Comparing methods with experiment: volume

O3-NaTiS2 (R-3m): calculated: MACE-MPA-0 (machine-learned potential) 18.34 Å³/atom; PBEsol 17.49 Å³/atom; PBE 18.4 Å³/atom; r2SCAN+rVV10 18.11 Å³/atom; optB88-vdW 18.32 Å³/atom; SevenNet-l3i5 (machine-learned potential) 18.49 Å³/atom; r2SCAN 18.35 Å³/atom | expt.: 17.87 Å³/atom (diffraction)
Ba2Cd2As3 (C2/m): calculated: r2SCAN+rVV10 28.64 Å³/atom; HSEsol 28.05 Å³/atom | expt.: 28.50 Å³/atom (170 K, diffraction)
K3Hg(NO2)4(NO3) (Pnma): calculated: r2SCAN 14.94 Å³/atom; r2SCAN+rVV10 14.27 Å³/atom | expt.: 15.33 Å³/atom (diffraction); 14.87 Å³/atom (diffraction)
C24H20O4 (P21/c): calculated: r2SCAN+D3(BJ) 9.04 Å³/atom; r2SCAN+D4 9.111 Å³/atom; rVV10 9.05 Å³/atom | expt.: 9.59 Å³/atom (270 K, diffraction)